Task: estimate the DFT-PBEsol result for CaAg2GaS4 in I-42m, no. 121.
Answer: volume per atom 20 Å³/atom

Q: What does EAM (force field) give for Ta5W in P-3m1, no. 164 (under 8 GPa pressure)?
A: The volume per atom is 17 Å³/atom.

Task: estimate the DFT-PBEsol result for Hf4PtPd in P4/mmm, no. 123.
Answer: volume per atom 19 Å³/atom

Task: estimate the optB88-vdW result for In4GaAs3Sb2 in R3m (+1.5% biaxial strain in the (11-20) plane).
Answer: volume per atom 32 Å³/atom

Q: What does PET-OMat-S (machine-learned potential) give for RbIrSe2 in R3m, no. 160?
A: The volume per atom is 25 Å³/atom.

Task: estimate the DFT-PBEsol result for β1-Cu3Al in Fm-3m, no. 225 (-1% uniaxial strain parallel to [001]).
Answer: volume per atom 12 Å³/atom

Task: estimate the DFT-r2SCAN result for HfZr5Rh4Cu2 in I4mm, no. 107.
Answer: volume per atom 17 Å³/atom

Q: What does Stillinger-Weber (force field) give for 2H-zinc monosulfide (-1.5% uniaxial strain parallel to [1-100])?
A: The volume per atom is 20 Å³/atom.
Experimentally, unstrained ZnS (P63mc) has a volume of 19.81 Å³/atom (diffraction).

Task: estimate the r²SCAN+D3(BJ)+SOC result for TaNbGe in Fmmm, no. 69 (-2% uniaxial strain parallel to [001]).
Answer: volume per atom 17 Å³/atom

Task: estimate the PET-OMAD-S+D3(BJ) (machine-learned potential) result for SrCaAg4S4 in C2/m.
Answer: volume per atom 20 Å³/atom

Task: estimate the DFT-r2SCAN result for CsVCl6 in F-43m, no. 216 (remark: doubtful: two programs disagree under PBEsol).
Answer: volume per atom 33 Å³/atom

Q: What does PET-MAD-S 1.6+D3(BJ) (machine-learned potential) give for HfTi2S6 in P-31m (-0.5% biaxial strain in the (0001) plane)?
A: The volume per atom is 20 Å³/atom.

Q: What does r²SCAN+SOC give for TaP (tantalum monophosphide) in I41md, no. 109?
A: The volume per atom is 16 Å³/atom.

Task: estimate the DFT-r2SCAN result for Ga4AlP2BiSb2 in Cm, no. 8.
Answer: volume per atom 26 Å³/atom

Q: What does DFT-PBEsol give for LiYTe2 in P-3m1, no. 164?
A: The volume per atom is 27 Å³/atom.

Q: What does DFT-PBEsol give for CoIr3Sb4Te4 in R3, no. 146 (+2.4% (0001) biaxial strain)?
A: The volume per atom is 22 Å³/atom.